Computed values

When C (diamond, Fd-3m) is measured, the band gap is 5.6 eV. According to PBE0@PBE, lonsdaleite (C) (P63/mmc) has a calculated widest band gap in the vicinity of the Fermi level of 4.999 eV and a calculated E$_{LUMO}$ − E$_{HOMO}$ of 4.999 eV.
Experimentally, undoped In2O3 (Ia-3) has a band gap of 2.6 eV. According to r2SCAN0, a N substitutional on O (site 1 of 2) in Rh2O3(II)-type indium sesquioxide (sublattice concentration 1/24) has a calculated widest band gap in the vicinity of the Fermi level of 3.117 eV, a calculated E$_{LUMO}$ − E$_{HOMO}$ of 3.117 eV, a total spin magnetic moment of the cell of 1 Bohr magnetons and a largest local spin magnetic moment μ$_{spin}$ of 0.713 Bohr magnetons.
In experiments on undoped V2O5 (Pmmn), the band gap is 2.1 eV. At the WC level, a Sn substitutional on vanadium in shcherbinaite (vanadia) (x_Sn = 25%) shows a calculated widest band gap in the vicinity of the Fermi level of 1.105 eV and a calculated E$_{LUMO}$ − E$_{HOMO}$ of 0.000 eV.
In the lab, unstrained AlSb (zincblende, F-43m) shows a band gap of 1.62 eV. According to HSEsol, trigonal AlSb (aluminium antimonide) (P3m1, no. 156) (-0.75% biaxial strain in the (0001) plane) has a calculated widest band gap in the vicinity of the Fermi level of 1.821 eV and a calculated E$_{LUMO}$ − E$_{HOMO}$ of 1.821 eV.
In experiments on GaAlO3 (alloy, R-3c), the band gap is 6.45 eV (film, XPS energy-loss onset). At the r2SCAN level, a Ge substitutional on Al in rhombohedral GaAlO$_{3}$ (R3c, no. 161) (sublattice concentration 1/8) shows a calculated widest band gap in the vicinity of the Fermi level of 3.926 eV and a calculated E$_{LUMO}$ − E$_{HOMO}$ of 0.000 eV.
In the lab, W0.5Mo0.5SSe (alloy, P63/mmc) shows an optical gap of 1.74 eV (nanostructure, UV-Vis absorbance). At the PBE+D3(BJ) level, trigonal ordered W$_{0.5}$Mo$_{0.5}$SSe (P$\bar{3}$m1, no. 164) shows a calculated widest band gap in the vicinity of the Fermi level of 0.301 eV and a calculated E$_{LUMO}$ − E$_{HOMO}$ of 0.301 eV.
According to GFN1-xTB (tight binding), N substituting for C (site 4 of 5) in SnSi4C5 (P3m1) (1 in 15) has a calculated widest band gap in the vicinity of the Fermi level of 1.539 eV and a calculated E$_{LUMO}$ − E$_{HOMO}$ of 0.000 eV.
At the HSE06 level, a neutral P-on-Se antisite defect (3-fold site) in a sheet of AgP$_{2}$BiSe$_{6}$ (30-atom supercell) shows a calculated widest band gap in the vicinity of the Fermi level of 1.333 eV, a calculated E$_{LUMO}$ − E$_{HOMO}$ of 0.680 eV and a largest local spin magnetic moment μ$_{spin}$ of 0.183 Bohr magnetons.
According to HSE06@PBE, an In substitutional on Tl in rhombohedral NaTlO$_{2}$ (R$\bar{3}$m, no. 166) (sublattice concentration 1/7) has a calculated widest band gap in the vicinity of the Fermi level of 1.927 eV and a calculated E$_{LUMO}$ − E$_{HOMO}$ of 1.927 eV.
According to HSE06+D3(BJ), a neutral Lu interstitial in monoclinic LuScSi$_{2}$O$_{7}$ (C2, no. 5) (33-atom supercell) has a calculated widest band gap in the vicinity of the Fermi level of 4.556 eV, a calculated E$_{LUMO}$ − E$_{HOMO}$ of 1.077 eV, a total spin magnetic moment of the cell of 1 Bohr magnetons and a largest local spin magnetic moment μ$_{spin}$ of 0.217 Bohr magnetons.
At the HSEsol level, a neutral C-site vacancy (site 1 of 6) in trigonal PbSi$_{5}$C$_{6}$ (P3m1, no. 156) (36-atom supercell) (remark: doubtful: the moment doesn't fit the electron count, so bands are partly filled on this k-mesh) shows a calculated widest band gap in the vicinity of the Fermi level of 0.832 eV, a calculated E$_{LUMO}$ − E$_{HOMO}$ of 0.000 eV, a total spin magnetic moment of the cell of 1.333 Bohr magnetons and a largest local spin magnetic moment μ$_{spin}$ of 0.151 Bohr magnetons.
At the PBE+D3 level, Ga substituting for Zn in MgZnSiO4 (I212121) (1 in 4) shows a calculated widest band gap in the vicinity of the Fermi level of 3.043 eV and a calculated E$_{LUMO}$ − E$_{HOMO}$ of 0.000 eV.
According to HSE06, an Ag substitutional on K in ilmenite-type potassium metaantimonate (sublattice concentration 1/8) has a calculated widest band gap in the vicinity of the Fermi level of 3.707 eV and a calculated E$_{LUMO}$ − E$_{HOMO}$ of 3.707 eV.
At the HSE06@PBE level, a neutral Te-site vacancy (site 5 of 6) in a sheet of Bi$_{3}$SbTe$_{6}$ (20-atom supercell) shows a calculated widest band gap in the vicinity of the Fermi level of 0.646 eV and a calculated E$_{LUMO}$ − E$_{HOMO}$ of 0.646 eV.
According to r2SCAN, a neutral Y-on-Sc antisite (site 1 of 2) in Y2Sc2InN5 (R3m) (30-atom cell) has a calculated widest band gap in the vicinity of the Fermi level of 0.996 eV and a calculated E$_{LUMO}$ − E$_{HOMO}$ of 0.996 eV.
Experimentally, SiO2 (phase not stated) has a band gap of 9.0 eV (300 K). According to r2SCAN+D4, SiO2 (Ima2) has a calculated widest band gap in the vicinity of the Fermi level of 6.405 eV and a calculated E$_{LUMO}$ − E$_{HOMO}$ of 6.405 eV.